At the r²SCANh level, Nd3Ga3Ge2O10S3 (P-62c) shows a lattice constant a of 10.039 Å and a lattice constant c of 7.350 Å. In the lab, it shows a = 10.016, c = 7.337 Å (hexagonal, single crystal).

At the r²SCAN level, Rb₄Ge(P₂Se₆)₂ (Pca2₁) shows a lattice constant a of 14.501 Å, a lattice constant b of 7.458 Å and a lattice constant c of 24.570 Å. Experimentally, it has a = 14.188, b = 7.357, c = 24.291 Å (293 K, diffraction, on the paper's own axes).

At the r²SCAN+D4 level, Re₂P (Pnma) shows a lattice constant a of 5.519 Å, a lattice constant b of 2.938 Å and a lattice constant c of 10.026 Å. When it is measured, a = 5.54, b = 2.939, c = 10.04 Å (diffraction, on the paper's own axes).

At the LAK level, C15 NbCr₂ shows a lattice constant a of 7.215 Å. Experiment gives NbCr2 (Fd-3m) a = 6.974 Å (diffraction).

At the r²SCAN0 level, thenardite (Na₂SO₄) (Fddd) shows a lattice constant a of 5.826 Å, a lattice constant b of 9.686 Å and a lattice constant c of 12.186 Å. In the lab, Na2SO4 (Fddd) shows a = 5.86 Å (oF56, on the paper's own axes).

According to r²SCAN-L, ZnAs (Pbca) has a lattice constant a of 5.717 Å, a lattice constant b of 7.240 Å and a lattice constant c of 7.570 Å. As measured, it has a = 5.677, b = 7.28, c = 7.559 Å (X-ray diffraction, on the paper's own axes).

According to MS2, gamma-InSe (R3m) has a lattice constant a of 4.019 Å and a lattice constant c of 26.370 Å. Experimentally, InSe (R3m) has a = 4 Å (rhombohedral, X-ray diffraction).

At the r²SCAN level, orthorhombic CaCl2 (Pnnm) shows a lattice constant a of 6.249 Å, a lattice constant b of 6.491 Å and a lattice constant c of 4.155 Å. Measurements on CaCl2 (Pnnm) find a = 6.261, b = 6.429, c = 4.167 Å (298 K, X-ray powder diffraction, on the paper's own axes).

At the RPBE level, hexagonal close-packed Tm shows a lattice constant a of 3.610 Å and a lattice constant c of 5.615 Å. In the lab, Tm (P63/mmc) shows a = 3.54 Å (hexagonal).

According to r²SCAN+D4, La₅Si₃ (I4/mcm) has a lattice constant a of 8.015 Å and a lattice constant c of 13.951 Å. As measured, it has a = 7.953, c = 14.04 Å (Cr5B3 type).

According to vdW-DF3-opt2, La2O2(SO4) (C2/c) has a lattice constant a of 14.355 Å, a lattice constant b of 4.275 Å, a lattice constant c of 8.360 Å and a cell angle β of 107.05 degrees. Experiment gives La2O2(SO4) (C2/c) a = 14.362, b = 4.288, c = 8.391 Å (single crystal, single-crystal diffraction, on the paper's own axes).

At the SCAN level, C15 YIr2 (Fd-3m) shows a lattice constant a of 7.484 Å. Measurements on it find a = 7.518 Å (C15).

According to BLYP, B1 CsF has a lattice constant a of 6.216 Å. Experiment gives CsF (Fm-3m) a = 6.01 Å (rock-salt, 298 K).

At the PBE0 level, NbSbO4 (Pna21) shows a lattice constant a of 5.577 Å, a lattice constant b of 4.971 Å and a lattice constant c of 11.869 Å. When it is measured, a = 5.557, b = 4.932, c = 11.795 Å (diffraction, on the paper's own axes).

According to r²SCAN0, L12 ErPt₃ has a lattice constant a of 4.044 Å. Experimentally, it has a = 4.052 Å (diffraction).

According to B3LYP, La₃CuO₂S₃ (Pnma) has a lattice constant a of 14.277 Å, a lattice constant b of 3.989 Å and a lattice constant c of 12.780 Å. As measured, it has a = 14.032, b = 3.934, c = 12.521 Å (diffraction, on the paper's own axes).